EAM (force field) predicts that the Ni-Cu-Al compound NiCuAl3 in P-3m1 has an atomic volume of 15.9 Å³/atom.
SevenNet-0 (machine-learned potential) gives HfVO4 (hafnium vanadium oxide) in Pc (biaxial ε∥ = +1.5%, (010) plane) an atomic volume of 11.1 Å³/atom.
MACE-MPA-0+D3(BJ) (machine-learned potential) gives NaAgCl2 (sodium silver chloride) in P4/mmm an atomic volume of 21.4 Å³/atom.
As measured, unstrained NaNbO3 (Pbcm) has a volume of 11.92 Å³/atom (diffraction). SevenNet-0 (machine-learned potential) predicts that NaNbO3 in R3m (-1.5% biaxial strain in the (0001) plane) has an atomic volume of 12.9 Å³/atom.
PBE+U gives SrMn2B2O6 in I-42m an atomic volume of 14.0 Å³/atom.
MACE-MPA-0 (machine-learned potential) gives TaWC2 (tantalum tungsten carbide) in C2/m an atomic volume of 10.9 Å³/atom.
MACE-MPA-0+D3(BJ) (machine-learned potential) gives Sn2S3Se in Cm (+0.75% biaxial strain in the (100) plane) an atomic volume of 23.2 Å³/atom.
DFT (LDA) predicts that Ga2AsCl in Pmn21 has an atomic volume of 20.4 Å³/atom.
DFT-PBE gives TiZrN2 (titanium zirconium nitride) in P-6m2 (biaxial ε∥ = +2%, (10-10) plane) an atomic volume of 11.3 Å³/atom.
DFT-PBE predicts that the Lu-Pt-Sn compound LuPtSn in P-62m (biaxial ε∥ = +2%, (0001) plane) has an atomic volume of 21.5 Å³/atom.
DFT-PBEsol predicts that RbTe2Se6 in R-3m (at 3 GPa) has an atomic volume of 30.6 Å³/atom.
MACE-MPA-0 (machine-learned potential) gives GeSi3O8 in R3m an atomic volume of 18.2 Å³/atom.
In the lab, YPb3 (Pm-3m) shows a volume of 27.89 Å³/atom (diffraction). DFT (r2SCAN) predicts that YPb3 in Pm-3m has an atomic volume of 28.7 Å³/atom.
rev-vdW-DF2 predicts that Mo2SeTe3 in P-3m1 (P-3m1 ordered phase, 20% dissimilar pairs) has an atomic volume of 24.3 Å³/atom.
Experiment gives unstrained SiC (8-layer polytype, P63mc) a volume of 10.34 Å³/atom (diffraction). EDIP (force field) gives 8H-silicon carbide (-4.5% uniaxial strain parallel to [0001]) an atomic volume of 10.1 Å³/atom.
rev-vdW-DF2 gives TiSn2S3Se3 in P3m1 (biaxial ε∥ = -2.4%, (0001) plane) an atomic volume of 22.6 Å³/atom.
In the lab, unstrained TiN (Fm-3m) shows a volume of 9.51 Å³/atom (diffraction). PET-OMAD-S (machine-learned potential) gives rock-salt titanium nitride in Fm-3m (biaxial ε∥ = -1%, (001) plane) an atomic volume of 9.1 Å³/atom.
DFT-PBEsol gives CuBiNb2O6 (copper bismuth niobium oxide) in Pmm2 an atomic volume of 11.9 Å³/atom.
optB88-vdW gives chalcopyrite CdSnSb2 (biaxial ε∥ = -0.75%, (001) plane) an atomic volume of 36.6 Å³/atom.
DFT-PBEsol gives Sr3Si2P4 in C2/c an atomic volume of 24.4 Å³/atom.
DFT-PBEsol gives Zr3Cu2Zn in Fd-3m (at 3 GPa) an atomic volume of 16.5 Å³/atom.
DFT (r2SCAN) predicts that Mg2SnSiO6 in Cm has an atomic volume of 11.6 Å³/atom.
PET-OMAD-S (machine-learned potential) predicts that NbNiGe2Si2 in C2 (at 20 GPa) has an atomic volume of 12.9 Å³/atom.
Experimentally, unstrained Ag (P63/mmc) has a volume of 17.81 Å³/atom (diffraction). EAM (force field) gives hcp silver in P63/mmc (biaxial ε∥ = -3.6%, (0001) plane) an atomic volume of 16.3 Å³/atom.
MACE-MPA-0+D3(BJ) (machine-learned potential) predicts that GaAl3O6 (gallium aluminum oxide) in R-3 (biaxial ε∥ = +1%, (0001) plane) has an atomic volume of 9.5 Å³/atom.
DFT (r2SCAN) gives Li2CrSe2 (lithium chromium selenide) in P-4m2 an atomic volume of 21.3 Å³/atom.
DFT (r2SCAN) predicts that InSc3N4 (indium scandium nitride) in Pmm2 (biaxial ε∥ = +2%, (001) plane) has an atomic volume of 13.9 Å³/atom.
PET-OMat-S (machine-learned potential) gives the Co-Au-In compound CoAuIn2 in Cmmm (biaxial ε∥ = +2%, (100) plane) an atomic volume of 20.9 Å³/atom.
PET-OMAD-S (machine-learned potential) gives Zr3N2O3 in Cmcm (-0.5% uniaxial strain parallel to [001]) an atomic volume of 14.1 Å³/atom.
DFT-PBE gives Zr2TaNbN4 in P-6m2 (-0.75% biaxial strain in the (11-20) plane) an atomic volume of 11.3 Å³/atom.
DFT-PBEsol predicts that PbGe5 (lead germanide) in P21 (biaxial ε∥ = -2%, (001) plane) has an atomic volume of 22.1 Å³/atom.
DFT-PBE gives CaZn5 in F-43m an atomic volume of 17.9 Å³/atom.